Simulation summary

At the PET-OMAD-S (machine-learned potential) level, monoclinic AlIn4Sb3P2 [Cm, no. 8] (+1% equibiaxial strain in (001)) shows a volume of 29.7 Å^3/atom. According to HSE06, trigonal ScKTe2 [P-3m1, no. 164] has a theoretical minimum vertical band gap of 2.066 eV. At the GAM level, KClF2 [P63/mmc] (remark: without LO-TO splitting) shows a highest Γ-point phonon frequency of 531 cm^-1. At the TASK level, cubic InB3N4 [P-43m, no. 215] (+2% (111) biaxial strain, out-of-plane dimension fixed) shows a theoretical minimum vertical band gap of 4.328 eV. At the r2SCAN+rVV10 level, LiPtGa [P63/mmc] shows a DOS within ~0.2 eV of EF of 0.296 states/eV per atom. At the SevenNet-l3i5 (machine-learned potential) level, rhombohedral Zn2Cu2MgO5 [R3m, no. 160] (in the MgCd2Zn2O5 lattice) shows a lowest optical phonon frequency at Γ (imaginary shown as negative) of 45.53 cm^-1. At the HSE06 level, tetragonal Cu2ZrSc3 [P4/mmm, no. 123] (+2.4% equibiaxial strain in (001)) shows a theoretical E_gap of 0.00 eV. According to PBEsol, monoclinic Al3P2As [C2/m, no. 12] (remark: doubtful) has an orientationally averaged electronic relative permittivity εr,∞ of 13.08, a mean phonon thermal conductivity κph at a temperature of 300 K of 25.13 W m-1 K-1, a directionally averaged lattice thermal conductivity at 300 K without isotope scattering of 25.13 W m-1 K-1 and a long-wavelength refractive index n∞ averaged over polarisation directions of 3.617. At the MACE-MPA-0 (machine-learned potential) level, chalcopyrite magnesium germanium phosphide (+1.5% shear, axes [100] and [001]) (remark: without LO-TO splitting) shows a highest Γ-point phonon frequency of 340 cm^-1. According to optB88-vdW, Co3Al [Pm-3m] has a DOS within ~0.4 eV of EF of 1.537 states/eV per atom, a spin polarization around the Fermi energy of -66.56 % and a maximum spin magnetic moment on a single atom of 1.299 μB. According to r2SCAN, rhombohedral strontium carbonate [R3m, no. 160] (+1.5% uniaxial strain parallel to [0001]) has a lowest optical phonon frequency at Γ (imaginary shown as negative) of 129.2 cm^-1. According to HSE12s, orthorhombic Ca4SeTe3 [Cmmm, no. 65] (+3% uniaxial strain parallel to [010]) has a theoretical E_gap of 2.40 eV. At the r2SCAN level, monoclinic NbLu2KO6 [C2/m, no. 12] shows a mass density of 7.156 g cm⁻³, an average nearest-neighbor distance ⟨dNN⟩ of 2.066 angstrom, a unit-cell edge length a of 12.13 angstrom, a b of 5.489 angstrom, a c of 8.372 angstrom and a conventional unit-cell parameter β of 105.7 °. At the HSE06 level, BaAuGe [P-6m2] (remark: doubtful: it includes the strain energy of another functional's geometry) shows an E_f of -0.64 eV/atom. In experiments on unstrained Cu2MgSiS4 (orthorhombic, Pmn21), the band gap is 3.2 eV. According to r2SCAN+D4, orthorhombic Cu2MgSiS4 [Pmn21, no. 31] (+1.5% (001) biaxial strain, out-of-plane dimension fixed) has a theoretical minimum vertical band gap of 2.061 eV. According to N12, trigonal TlNaS [P3m1, no. 156] has a K0 of 12 GPa. At the HSE06 level, hexagonal ZnCsP [P-6m2, no. 187] shows a theoretical E_gap of 1.38 eV. According to r2SCAN, Ni2Te [Cmcm] (+1.5% biaxial strain in the (010) plane) has a DOS within ~0.2 eV of EF of 1.071 states/eV per atom. According to PET-OMAD-S (machine-learned potential), trigonal Sr2BaSb2 [P-3m1, no. 164] has a lowest optical phonon frequency at Γ (imaginary shown as negative) of 70.10 cm^-1. At the r2SCAN level, monoclinic In2ScYN4 [P2/m, no. 10] (+1.2% equibiaxial strain in (001)) shows a maximum first-shell N–neighbour separation r_max of 2.408 angstrom and a lattice strain Δd/d0 of the (001) planes of -0.602 %. At the HSE06 level, trigonal Cu2MgBaP2 [P-3m1, no. 164] shows a Voigt–Reuss–Hill shear modulus of 40.60 GPa, a modulus of elasticity (Hill average) of 103.1 GPa, a c11 of 164.7 GPa, a c12 of 45.15 GPa, a c13 of 41.38 GPa and a c33 of 103.9 GPa. At the r2SCAN level, tetragonal GaIn3Sb4 [I-42m, no. 121] (remark: without LO-TO splitting) shows a highest Γ-point phonon frequency of 205 cm^-1. In experiments on unstrained MgTe (P63mc), the volume is 33.00 Å³/atom (diffraction). At the r2SCAN level, zincblende magnesium telluride (+2.4% uniaxial strain parallel to [001]) shows a volume of 33.9 Å^3/atom. At the PET-OMAD-S (machine-learned potential) level, hexagonal trititanium aluminide [P63/mmc, no. 194] shows a lowest optical phonon frequency at Γ (imaginary shown as negative) of 39.87 cm^-1.